Crystal; Symmetry; Functional; Formation energy per atom [eV per atom]; experimental value
Ba2GdInTe5; Cmc21; LDA; -1.33; -
Pd3Gd; Pm-3m, no. 221; BEEF-vdW, with its ensemble's spread; -0.86; formation enthalpy -319 kJ/mol (powder, direct synthesis calorimetry)
Rh2Y; Fd-3m, no. 227; vdW-DF2; -0.80; formation enthalpy -196 kJ/mol (by direct-synthesis calorimetry)
wurtzite AlN; P63mc; LDA; -1.70; formation enthalpy -318 kJ/mol (hexagonal, 298 K)
EuBa2SbO6; Fm-3m, no. 225; r2SCAN+rVV10; -2.83; -
hexagonal PbPt; -; optB88-vdW; -0.23; formation enthalpy -69 kJ/mol, or -0.36 eV per atom (give or take 0.034, by direct synthesis calorimetry)
V2CaO6; C2/m, no. 12; vdW-DF2; -2.94; formation enthalpy -2329 kJ/mol (298 K, Kubaschewski's thermochemical tables)
Cu2Sc; I4/mmm, no. 139; PET-MAD (a learned potential that was trained on r2SCAN), at its own relaxed structure and not DFT's; -0.25; -